Computed values

[r²SCAN] Cr2Ag2SbS6 (C2/m), point defect Mn(Cr), 1 in 6: lattice parameter a = 6.327 Å, cell parameter along the b axis = 10.81 Å, length of lattice vector c = 7.310 Å, ⟨d⟩ from the doped site to its 6 NNs = 2.449 Å, lattice volume change on a per-atom basis = -1.194 %
[r²SCAN] SrInB2O6 (R-3), Ge substituting for B, 1 in 8: substitutional energy = 1.17 eV
[HSE06+D3] In2Sb2SeS (Pm): conduction-band effective mass = 0.42 m_e
[HSE06] Co4PdNi (P3m1), (11-20) surface, 6.3 Å film (remark: doubtful: the run may have ended in a false, metastable or unconverged electronic or spin state): net magnetization = 1.58 μB/atom
[r²SCAN] Sc3Ru2IrAl3 (P-62m), neutral Sc vacancy, 27-atom cell: N(E) within ~0.4 eV of E_F = 0.556 states/eV per atom
[r2SCAN+SOC] InAl2N2As (Cm), P substituting for N (site 1 of 4), 1 in 12: N(E) within ~0.4 eV of E_F = 0.041 states/eV per atom
[MS0] Ti2Ru (Fmmm): N(E) within ~0.4 eV of E_F = 0.998 states/eV per atom
[WC] Rb2PBr5 (I4mm), (100) surface, 15.4 Å film (remark: doubtful: it includes the strain energy of another functional's geometry): E_surf = 0.12 J/m2
[mBEEF] Hf2Ga2Al (Fdd2), (100) surface, 11.6 Å film: work function φ = 4.11 eV
[MACE-MPA-0+D3(BJ) (machine-learned potential)] CaMgAsO4F (C2/c), point defect Na(Ca), 1 in 4: substitutional energy = 4.86 eV
[SG4] Rb2KNbO4 (I-42m), neutral K-on-Rb antisite, 40-atom cell, from the pure elements (remark: doubtful: it includes the strain energy of another functional's geometry): formation energy = -0.10 eV
[r2SCAN+rVV10+SOC] TaW3Se6Te2 (P3m1), point defect Cl(Se) (site 6 of 6), 1 in 18 (remark: doubtful): N(E) within ~0.4 eV of E_F = 0.350 states/eV per atom
[HSE06] Hf3Zn2In (P4/mmm): volume = 19.3 Å^3/atom
[GGA-PBEsol] Mn2Fe2Co (Fmmm), (010) surface, 5.9 Å film (remark: doubtful): mean nearest-neighbour (NN) spacing = 2.365 Å, separation of the film's two opposite outermost atomic planes = 4.103 Å, shortest interatomic distance = 2.314 Å
[HSE06] In2GaP3 (Pmn2_1), point defect Si(Ga), 1 in 4 (remark: doubtful: it includes the strain energy of another functional's geometry): substitutional energy = 1.66 eV
[PBEsol+DMFT] Li2MnZrSe4 (P2/m), neutral point defect Mn(Li) (site 1 of 2), 32-atom cell (remark: not the ground state): maximum long-time d-shell magnetic moment in the paramagnetic phase = 4.508 Bohr magnetons, largest equal-time local magnetic moment of any d shell = 4.551 Bohr magnetons
[MACE-MPA-0 (machine-learned potential)] LiBa3Ta2O9 (P-3m1), Zr substituting for Ta, 1 in 6: substitutional energy = 2.50 eV
[GGA-PBEsol] CoNi3Cu4 (P-4m2), neutral point defect V(Ni) (next to 2 Co, 8 Cu and 2 Ni), 32-atom cell: N(E) within ~0.4 eV of E_F = 1.081 states/eV per atom, degree of spin polarisation around E_F = -53.86 %, net spin magnetization integrated over the cell = 10.65 Bohr magnetons, maximum local spin moment = 1.627 Bohr magnetons
[GGA-PBEsol] Sc2ZrGaN (P4/mmm), neutral point defect Zr(i), 30-atom cell, from the pure elements: formation energy = 4.15 eV
[r2SCAN+rVV10] RuNiCu9Al (P3m1), neutral point defect V(Cu) (next to 8 Cu), 36-atom cell: N(E) within ~0.4 eV of E_F = 0.628 states/eV per atom
[HSE06] Au4In4Te7Se (Cm): heat of formation = -0.37 eV atom⁻¹
[HSE06] Ca3Pd2Ag (P4/mmm), (110) surface, 5.0 Å film: N(E) within ~0.2 eV of E_F = 0.404 states/eV per atom
[HSE06+D3(BJ)] Sn5S6Se4 (Cm), Al substituting for Sn (next to 6 S), 1 in 10: calculated maximum gap around the Fermi energy = 1.294 eV, calculated energy gap between occupied and unoccupied states = 0.000 eV; vs measured: undoped SnS1.2Se0.8 (alloy, P-3m1): optical gap 1.71 eV (300 K, piezoreflectance)
[r2SCAN+D3(BJ)] Hf2Ta2SSe7 (P3m1), neutral point defect V(Hf) (site 1 of 2), 36-atom cell: N(E) within ~0.4 eV of E_F = 0.437 states/eV per atom